First-principles data

Lu2O3 (P-3m1) by vdW-DF → average volume per atom 13.6 Å³ per atom [observed: Lu2O3 (I213): volume 13.94 Å³/atom (diffraction)]